With SevenNet-0 (machine-learned potential), we obtain for tetragonal Cu2 Ga2 S3 Se1 (No. 139) a formation energy of -0.20 eV per atom.

With PBEsol, we obtain for a C dopant on a N site (next to 2 Nb and 4 Ti) in monoclinic N5 Nb1 Ti4 (No. 12) (1 of 15 replaced) a substitution energy of 1.59 eV.

With PET-MAD-S 1.6 (machine-learned potential), we obtain for a neutral N vacancy in hexagonal N6 Nb1 Ta5 (No. 174) (36-atom supercell, referenced to the pure elements) a formation energy of 2.80 eV.

Calculations on monoclinic Fe2 S1 Se1 (No. 11) with rVV10 (remark: doubtful) yield a lattice constant a of 5.306 Å, a lattice constant b of 3.664 Å, a lattice constant c of 7.293 Å, a density of 5.219 g/cm³, a mean distance to the nearest neighbour of 2.209 Å and a β of the conventional cell of 91.56 °.

With r2SCAN, we obtain for the (0001) surface plane of trigonal tellurium (film thickness 21.9 Å) (remark: doubtful: it includes the strain energy of another functional's geometry) a surface energy of 0.48 J/m².

With PBE, we obtain for the (100) surface of Fe2Co5 (C2/m) (12.2 Å film) a net magnetic moment of 1.91 μB per atom.

Calculations on In3GaS4 (Pm) with PBEsol yield a density of 5.063 g/cm³, a mean distance to the nearest neighbour of 2.455 Å, a lattice constant a of 4.419 Å, a lattice constant b of 3.861 Å, a lattice constant c of 10.43 Å and a β of the conventional cell of 90.33 °.

With RPBE, we obtain for the (100) surface plane of orthorhombic Al2 Ti1 (No. 65) (film thickness 5.9 Å) a density of states within about 0.2 eV of the Fermi level of 0.683 states/eV per atom.

Calculations on a (100)-oriented film of iron carbide (about 8 Å thick, with ruthenium in place of the outermost iron) with revPBE yield a theoretical band gap of 0.00 eV.

Calculations on a neutral Si-on-Pt antisite in HfPtSi2 (Pmn21) (32-atom cell, from the pure elements) with PET-MAD-S 1.6 (machine-learned potential) yield a formation energy of 2.69 eV.

Calculations on Co substituting for Pt in PtHg2 (P4/mmm) (1 in 8) with PET-OMat-S (machine-learned potential) yield a substitution energy of 0.98 eV.

Calculations on the (010) surface plane of monoclinic As1 Bi4 I1 Te4 (No. 12) (film thickness 6.5 Å) with PBE yield a surface energy of 0.30 J/m².

With LDA, we obtain for a P dopant on a C site in 211 MAX phase Zr₂AlC (1 of 8 replaced) a density of states within about 0.4 eV of the Fermi level of 0.418 states/eV per atom.

Calculations on the (112̄0) surface plane of rhombohedral Ge2 Si1 Sn1 (No. 160) (H-terminated 6.2 Å slab) with PET-MAD-S 1.6 (machine-learned potential) yield a surface energy relative to the bulk and H2 molecules of 0.344 J/m².

Calculations on Ba2TiSnO6 (P4/mmm) with PBEsol yield a theoretical band gap of 2.47 eV.

Calculations on the (101̄1) surface plane of rhombohedral lithium orthotellurate (No. 148) (film thickness 5.0 Å) with PBE yield an electron affinity of 2.08 eV.

With PBEsol, we obtain for the (10-10) surface of Co2NiSi6 (P-3m1) (13.1 Å film) a work function of 4.94 eV.

Calculations on the (110) surface of TiVN2 (P4/mmm) (10.3 Å film) with PBEsol yield a mean distance to the nearest neighbour of 2.012 Å, a distance between the film's outermost nuclei of 8.451 Å and a shortest distance between two atoms of 1.900 Å.

With rVV10, we obtain for rhombohedral alumina (No. 160) a theoretical smallest direct gap of 4.126 eV. Experiment gives Al2O3 (α, R-3c) a band gap of 8.8 eV (direct).

Calculations on monoclinic Al2 As2 Ga1 In1 Sb2 (No. 6) with PBE yield a volume of 28.4 Å³ per atom.

With PBE, we obtain for orthorhombic zinc tin nitride (No. 29) a formation energy of 0.14 eV per atom.

With RPBE, we obtain for the (100) surface of YNi2B2C (I4/mmm) (3.5 Å film) a theoretical band gap of 0.00 eV. In experiments on bulk YNi2B2C (I4/mmm), the band gap is 0 eV (a metal, no gap).

Calculations on the (11-20) surface of CoNiCu (P3m1) (4.9 Å film) with r2SCAN yield a work function of 4.43 eV.

With PBE, we obtain for trigonal Mg2 S3 Se3 Sn1 Zn3 (No. 157) a lattice constant a of 6.965 Å and a lattice constant c of 7.063 Å.